orthorhombic TiY2O5 (Pnma, #62) by r2SCAN+rVV10 → theoretical density 4.78 g/cm3, decomposition energy ΔEd (compound minus competing phases) -12 meV/atom, atomisation energy per atom 7.27 eV per atom
CsLaZnTe3 (Cmcm) by the study of doping limits (r2SCAN, against HSE06's band edges) → n-type doping limit below the CBM 0.36 eV, E_pin(p-type) − E_VBM 0.01 eV, higher of the two doping limits, each measured into the gap from its band edge 0.36 eV
AlBa2Se4 (P21/c, #14) by r2SCAN+rVV10 → enthalpy of formation -1.8 eV per atom
Zr8O2N3 (C2/m, #12) by r²SCAN → enthalpy of formation -1.7 eV per atom
Y3ScO6 (R-3) by HSE → net magnetization 0.0 μB/atom
Zn2CdMgSe4 (I-42m, #121), neutral Se-site vacancy, Se-rich by HSE → E_f 3.6 eV
(301)-oriented ZnK2SiTe4 surface (I-42m, #121) by r2SCAN+rVV10 → specific surface energy 0.4 J m⁻²
Ca2GeO4 (Fd-3m, #227) by r²SCAN → volume per atom 13 Å^3/atom; vs lab value: Ca2GeO4 (Pnma): volume 14.46 Å³/atom (295 K, diffraction)
Sr4LaO(BO3)3 (Cm) by r2SCAN+rVV10 → volume per atom 14 Å^3/atom
Cu2LaGe2 (I4/mmm, #139) by r²SCAN → theoretical density 7.55 g/cm3, decomposition energy ΔEd (compound minus competing phases) -58 meV/atom, atomisation energy per atom 4.50 eV per atom, Fermi-level density of states 0.29 per eV per atom
Pb5Ir3La2 (Ibam, #72) by r²SCAN (remark: the magnetic order is undecided) → net magnetization 0.0 μB/atom
(102)-oriented V2Ba2O5 surface (P4/mmm, #123) by r²SCAN → vacuum work function 2.5 eV
CdDy4 (I4/mmm, #139) by r²SCAN → rigidity modulus 27 GPa, elastic modulus 68 GPa
SrN6 (P21/m, #11) by HSE → computed band gap Eg 5.2 eV
Ag2HgSnTe2Se2 (P1) by derived from HSE06, and from the study of doping limits (r2SCAN+rVV10, against HSE06's band edges) → separation of the n-type and p-type Fermi-level pinning energies 0.33 eV
GaCu2BS4 (I-4, #82) by r²SCAN (remark: no self-trapped carrier was found) → electron self-trapping energy 0.00 eV
Sn2Nb3Ti3 (R32, #155) by r²SCAN → average vacancy-set energy 1.94 eV
Cu2SiTe2Se (Cmc21), interstitial N by r2SCAN, against HSE06's band edges → deepest defect level measured from the nearest band edge 0.29 eV
As4Te4 (P21/c) by HSE → computed band gap Eg 0.7 eV
Al2Pt2Y (P4/nmm, #129) by r²SCAN → theoretical density 9.74 g/cm3, decomposition energy ΔEd (compound minus competing phases) 8 meV/atom, atomisation energy per atom 5.74 eV per atom, Fermi-level density of states 0.58 per eV per atom
(001)-oriented CaO2 surface (I4/mmm, #139) by r²SCAN → ionization potential 5.6 eV
Fe3ZrGe2 (Pmmn, #59) by r²SCAN → largest local moment 2.99 Bohr magnetons, magnetization 0.81 T, magnitude of the spin polarization at the Fermi level 0.00 %, energy advantage of parallel spin alignment over the best alternative arrangement -31 meV per magnetic atom
CuAu-ordered InGaSb2 (P-4m2), Zn on Ga's site by derived from HSE06, and from a hydrogen-like model (on r2SCAN+rVV10's band mass), and from the study of a defect (r2SCAN+rVV10, against HSE06's band edges) → defect formation energy of ionised zinc at the valence band edge 0.16 eV
Ni4Mg3Si4N3 (I4/mmm, #139) by r²SCAN → net magnetization 0.0 μB/atom